{"formula": "tetragonal Al-Pt-Pd compound Al₂PtPd", "sg": "P4/mmm", "xc": "SCAN", "near-Fermi-level density of states (DOS, window half-width ≈ 0.2 eV) [states/eV per atom]": 0.312, "mean magnitude of the group velocity on the Fermi surface [10⁵ m/s]": 9.758}
{"formula": "Li2O", "sg": "Pnma", "case": "+1% uniaxial strain along [010], other dimensions held", "xc": "PBEsol", "softest optical mode frequency at q = 0 (negative if unstable) [cm⁻¹]": 154.7, "mean electronic dielectric constant ε_∞": 3.097, "directionally averaged long-wavelength refractive index": 1.760, "observed": "unstrained Li2O (Fm-3m): electronic permittivity 2.68 (infrared reflectivity), refractive index 1.644 (at 589 nm, handbook value)"}
{"formula": "tetragonal ordered HgS₀.₅Te₀.₅", "sg": "P4̄m2", "case": "+1% biaxial strain in the (001) plane", "xc": "PBEsol+D3(BJ)", "E_strained − E_unstrained [meV atom⁻¹]": 0.607, "average in-plane stress (tensile positive) [GPa]": 0.376}
{"formula": "monoclinic Li₃Cr₂MoO₆ (lithium chromium molybdenum oxide)", "sg": "C2/m", "xc": "PBEsol", "remark": "doubtful", "net magnetization [μ_B/atom]": 0.25}
{"formula": "trigonal ZrTaSnS₆ (zirconium tantalum tin sulfide)", "sg": "P3m1", "xc": "rev-vdW-DF2", "near-Fermi-level density of states (DOS, window half-width ≈ 0.2 eV) [states/eV per atom]": 0.283}
{"formula": "tetragonal Hf₂NbSi (hafnium niobium silicide)", "sg": "P4/mmm", "xc": "r²SCAN", "ρ_ab (phonon-limited, 300 K) [μΩ·cm]": 30.58, "c-axis resistivity due to electron-phonon scattering at 300 K [μΩ·cm]": 52.84, "electron-phonon mass enhancement parameter λ": 0.651, "electronic mean free path ℓ at 300 K [nm]": 3.769}
{"formula": "rhombohedral Ga₂NAs", "sg": "R3m", "case": "at 6 GPa", "xc": "mBEEF", "near-Fermi-level density of states (DOS, window half-width ≈ 0.2 eV) [states/eV per atom]": 0.106}
{"formula": "CaIrZn", "sg": "Imma", "xc": "r²SCAN+SOC", "V/N [Å^3/atom]": 17.9}